DFT results

Q: What does r²SCAN+rVV10 give for the neutral V_Ca defect (site 2 of 2) in Ca2MnTaO6 in P21/m (40-atom cell, from the pure elements) (remark: doubtful: it includes the strain energy of another functional's geometry)?
A: The E_f is 7.04 eV.

Task: estimate the HSE06 result for the Se_Ge defect in chalcopyrite zinc germanium arsenide (1 in 8).
Answer: calculated largest gap near E_F 0.316 eV and calculated energy separation between the highest filled and lowest empty states 0.316 eV
Experiment gives undoped ZnGeAs2 (I-42d) a band gap of 1.16 eV (thermal gap, extrapolated to 0 K, conductivity).

Task: estimate the PBEsol result for the (010) facet of HfZrBi in Pnma (7.8 Å film).
Answer: γ_surf 1.60 J/m²

Q: What does HSE06 give for the (100) surface of CaPtSiGe2 in I4mm (8.7 Å film) (remark: doubtful)?
A: The electronic density of states near the Fermi level (within about 0.2 eV) is 0.288 states/eV per atom.

Q: What does r²SCAN+D3(BJ) give for the (11-20) facet of Li3CuCl4 in R3m (7.6 Å film)?
A: The γ_surf is 0.34 J/m².

Task: estimate the HSEsol result for the (010) facet of sodium peroxide in Immm (12.1 Å film).
Answer: CBM depth below vacuum 1.78 eV

Task: estimate the SCAN result for Zr4Ta2C5 in C2/m (remark: doubtful: it includes the strain energy of another functional's geometry).
Answer: heat of formation -0.93 eV/atom

Task: estimate the PET-MAD-S 1.6 (machine-learned potential) result for Cs2ZnSi in Cmcm.
Answer: volume per atom 37.8 Å3/atom

Task: estimate the r2SCAN result for the neutral Vac_Ti defect (site 2 of 2) in ScTi2VO6 in R3 (40-atom cell, from the pure elements) (remark: doubtful: the reference from which the result counts may be unsound).
Answer: E_f 2.07 eV

Task: estimate the rMGGAC result for a sheet of H2CoO2 in P-3m1 (3 layers).
Answer: net magnetic moment μ 0.60 Bohr magnetons per atom

Q: What does WC give for Ba2Nb5O9 in P4/mmm?
A: The electronic density of states near the Fermi level (within about 0.4 eV) is 0.201 states/eV per atom.

Q: What does vdW-DF3-opt1 give for the (10-10) facet of Ta2Mo in P-3m1 (11.9 Å film) (remark: doubtful: it includes the strain energy of another functional's geometry)?
A: The γ_surf is 3.06 J/m².

Task: estimate the HSE12s result for F substituting for O (site 3 of 12) in Sr3LaTa2Fe2O12 in P1 (8.33% F).
Answer: net μ_spin per cell 8 Bohr magnetons and highest spin moment of any atom 3.625 Bohr magnetons

Task: estimate the OFR2 result for Ti5Ga2N3 in R-3m.
Answer: electronic density of states near the Fermi level (within about 0.4 eV) 0.465 states/eV per atom

Task: estimate the r²SCAN+D3(BJ) result for the Na_Ca defect (next to 12 Al and 4 Ca) in Ca3YAl8 in P3m1 (1 in 9).
Answer: electronic density of states near the Fermi level (within about 0.4 eV) 0.466 states/eV per atom

Q: What does vdW-DF3-opt1 give for the neutral V_C defect (site 3 of 3) in Zr2Nb2C3 in R3m (28-atom cell)?
A: The electronic density of states near the Fermi level (within about 0.4 eV) is 0.512 states/eV per atom.

Q: What does r2SCAN give for K2RbAg3O6 in P2/m?
A: The aggregate shear-wave velocity V_S is 2.169 km/s and the Debye temperature Θ_D from the average sound velocity is 285.1 K.

Q: What does PBEsol give for the (001) facet of thallium carbonate in C2/m (12.8 Å film)?
A: The VBM depth below vacuum is 5.57 eV.

Q: What does TASK give for the Ni_C defect in diamond (carbon) (1 in 54)?
A: The calculated energy separation between the highest filled and lowest empty states is 0.000 eV.

Q: What does r²SCAN+rVV10+SOC give for the W_Hf defect (13-fold site) in Hf5Te4 in I4/m (1 in 15)?
A: The electronic density of states near the Fermi level (within about 0.4 eV) is 0.491 states/eV per atom.

Task: estimate the HSE06 result for Y2SSeH2 in P-3m1.
Answer: electron band mass 0.29 m_0

Task: estimate the LDA result for WSSe in Pm.
Answer: calculated lowest direct bandgap 1.516 eV
Experimentally, WSSe (alloy, P63/mmc) has an optical gap of 1.77 eV (1 layer, micro-photoluminescence peak).

Q: What does r2SCAN give for the (001) facet of V4Rh in C2/m (7.9 Å film)?
A: The γ_surf is 3.00 J/m².

Task: estimate the HSE06 result for In3GaS4 in P2/m.
Answer: calculated largest gap near E_F 2.399 eV and calculated energy separation between the highest filled and lowest empty states 2.399 eV

Q: What does HSE06 give for the Te_Po defect in Rb2PoBr6 in Fm-3m (1 in 4)?
A: The calculated largest gap near E_F is 2.872 eV and the calculated energy separation between the highest filled and lowest empty states is 2.872 eV.

Task: estimate the r2SCAN result for S substituting for N (site 1 of 3) in YScN2 in C2 (1 in 24).
Answer: a-axis lattice constant 5.811 angstrom, unit-cell edge length b 10.05 angstrom, unit-cell edge length c 5.809 angstrom, average bond length at the dopant site (6 nearest neighbors) 2.550 angstrom and per-atom volume change ΔV/V_0 1.958 %

Task: estimate the r²SCAN+D3(BJ)-ATM result for the (100) facet of TaSn2 in Fddd (8.4 Å film).
Answer: work function 4.17 eV

Task: estimate the HSEsol result for Ti2Ta2Co in I4/mmm.
Answer: spin polarization ratio near the Fermi energy 10.29 % and highest spin moment of any atom 1.600 Bohr magnetons

Q: What does WC give for ZnHg2Se3 in Cm?
A: The calculated bandgap energy is 0.00 eV.

Task: estimate the HSE06 result for a neutral Ti vacancy (site 2 of 3) in Ti4Ni2P3 in Amm2 (36-atom cell).
Answer: electronic density of states near the Fermi level (within about 0.4 eV) 0.406 states/eV per atom

Q: What does HSE06 give for the neutral Cl_i defect in Ag2PbMnCl6 in R-3 (30-atom cell)?
A: The calculated largest gap near E_F is 2.025 eV, the calculated energy separation between the highest filled and lowest empty states is 1.218 eV, the net μ_spin per cell is 14 Bohr magnetons and the highest spin moment of any atom is 4.606 Bohr magnetons.

Task: estimate the HSE06 result for the (11-20) facet of Sc2AsSb in R-3m (3.9 Å film) (remark: doubtful: it includes the strain energy of another functional's geometry).
Answer: γ_surf 0.99 J/m²